First-principles data

orthorhombic Pt2Ta in Cmcm, ε = +1.5% along [100], all other strain components zero by HSE → calculated band gap 0.00 eV
rhombohedral Hf3S2SeTe3 in R3, -1% equibiaxial strain in (0001) by optB88-vdW → calculated band gap 0.00 eV
monoclinic CdZn2MgS2Se2 in Pm by HSE → calculated band gap 2.61 eV
orthorhombic TiLi2K2S4 in C222 by RS-DDH+SOC → calculated band gap 4.26 eV
trigonal Zn2CaN2 in P-3m1 by RS-DDH → calculated band gap 1.62 eV [measured: band gap = 1.9 eV (crystalline Zn2CaN2, powder, 300 K, optical absorption)]
ZrW3S7Se in P3m1 by r2SCAN+rVV10 → calculated band gap 0.00 eV
cubic RhTiAs in F-43m by evGW@r2SCAN → calculated band gap 1.39 eV
tetragonal Zn2AuLa3 in P4/mmm by HSE12 → calculated band gap 0.00 eV